Calculated properties

ordered Mg<sub>0.625</sub>Cd<sub>0.375</sub>Se (P222) | GGA-PBEsol | electron effective mass 0.15 m0
A15 Cr<sub>3</sub>Si, at 4 GPa | optB88-vdW | mean atomic volume 11.2 A^3/atom [experimental value: Cr3Si (Pm-3n) at ambient pressure: volume 11.81 Å³/atom (diffraction)]
KBaI3 (Pnma) | PET-OMat-S+D3(BJ) (machine-learned potential) | mean atomic volume 47.5 A^3/atom
Sr<sub>2</sub>GaNbO<sub>6</sub> (P4/mmm) | GGA-PBEsol (remark: doubtful) | hole conductivity effective mass (directional harmonic mean) 1.216 m0
HMnO<sub>2</sub> (Cmcm) | r²SCAN | mass density 4.187 g/cc | average nearest-neighbor distance 1.582 Å | cell parameter a 3.103 Å | length of lattice vector b 11.73 Å | length of lattice vector c 3.832 Å | mean distance d<sub>avg</sub> of the 6 nearest atoms from the Mn site 2.026 Å [experimental value: HMnO2 (manganite (γ), P21/c): density 4.3 g/cm³]
KBiTi2O6 (Pmm2) | GGA-PBEsol (remark: doubtful) | length of lattice vector c 4.237 Å
Mg<sub>2</sub>CdPAs (P3m1), -1.2% biaxial strain in the (0001) plane | PBE0@PBE | calculated minimum direct band gap 1.888 eV
TaCrTiC (P-3m1), at 15 GPa | r²SCAN | cell parameter a 2.922 Å | length of lattice vector c 13.47 Å | mass density 9.766 g/cc | average nearest-neighbor distance 2.209 Å | mean distance d<sub>avg</sub> of the 12 nearest atoms from the Ti site 2.846 Å